DFT results

Sr2SiO4 [I4/mmm]; MACE-MPA-0+D3(BJ) (machine-learned potential) (remark: without LO-TO splitting); highest phonon wavenumber at q = 0 (without LO–TO splitting) 604 1/cm
SiO₂ [I4₁/amd, tetragonal], +1% [100] uniaxial strain; vdW-DF-cx; calculated minimum direct band gap 5.384 eV [experiment: unstrained SiO2 (P42/mnm): optical gap = 8.75 eV (single crystal, 290 K, optical absorption threshold)]
Sc₂N [P6₃mc, hexagonal]; LDA; electronic density of states near the Fermi level (within about 0.2 eV) 0.842 states/eV per atom
K2Fe2AlGaH12 [C2], +1.5% biaxial strain in the (001) plane; GGA-PBEsol; average electron effective mass 1.32 m_0
Ca₂WInO₆ [Fm-3m, cubic]; GGA-PBEsol (remark: doubtful: the average over energy may be far from the value at the Fermi level itself, and can even change the other way); electronic density of states near the Fermi level (within about 0.2 eV) 0.705 states/eV per atom
KAuCdTe₂ [P2/c, monoclinic]; mBEEF (remark: doubtful: it relaxed to a cell whose proportions differ from the given one's by over 8%); hole effective mass m_h* harmonically averaged over directions 0.652 m_0
AsF₃ [Ama2, orthorhombic]; HSE06+D3; strong optical absorption onset E_onset at 10 μm⁻¹ 7.258 eV; R at 589 nm 3.679 %; index of refraction at 589 nm 1.475; k at 589 nm 0.000; index of refraction at 193 nm 1.737; k at 193 nm 0.000
B₄P₃As [I-42m, tetragonal]; GGA-PBEsol; hole effective mass m_h* harmonically averaged over directions 0.275 m_0; arithmetic mean of the Voigt and Reuss shear moduli 153.8 GPa; Hill Young's modulus E_H 350.5 GPa; c11 327.9 GPa; c12 79.27 GPa